First-principles data

Ca2MnO6Ta (P21/m), ion: Cu, by: interstitial, directions: 1
functional: a search for hops corrected in HSE06 (with a learned potential, which alone relaxed some or all structures)
migration barrier for interstitial Cu along the easiest path, by HSE06: 1.09 eV

Ba3In2O6 (I4/mmm)
functional: hybrid DFT (HSE06)
calculated least direct gap: 2.86 eV
calculated band gap with spin-orbit coupling: 2.12 eV
experiment: band gap 2.8 eV (tetragonal, powder)